Crystal & Space group & Case & measured & Method & Result \\
\hline
(100)-oriented Ga$_4$AlN$_5$ surface & I$\bar{4}$ & 14.1 Å thin film & Al0.2Ga0.8N (alloy, wurtzite, P63mc): band gap 3.88 eV (film, 295 K, optical transmission) & HSE06@PBE & theoretical E$_g$ (direct) 0.775 eV \\
(111)-oriented fluorite EuF$_2$ surface & - & 6.6 Å thin film & - & DFT-PBEsol & EA 1.8 eV \\
(11$\bar{2}$0)-oriented Ga$_3$NAs$_2$ surface & P3m1 & 5.6 Å thin film & - & MS2 & EA 4.4 eV \\
GeSi2O6 & C2 & Al substituting for Si, 1 in 8 & - & DFT-PBE & theoretical max. energy gap near E$_F$ 4.326 eV; theoretical energy gap between occupied and unoccupied states 0.019 eV \\
Ga$_4$AsBi$_3$ & Amm2 & Ge$_\text{As}$ center, 1 out of 4 & - & DFT-PBE & DOS within ~0.4 eV of E$_F$ 0.178 states/eV per atom \\
LiOH & P4/nmm & freestanding sheet, 2 monolayers & - & HSE06+D4 & theoretical E$_g$ (direct) 5.392 eV \\
FO$_{2}$RbS (001) surface & P2$_{1}$/m & 6.8 Å film & - & r2SCAN+rVV10 & ionization potential 6.6 eV \\
AlB5P5N & P31m & - & - & PET-MAD-S 1.6 (machine-learned potential) & transverse acoustic velocity v$_T$ in polycrystalline form 6.737 km/s; Debye temperature derived from elastic moduli 971.1 K \\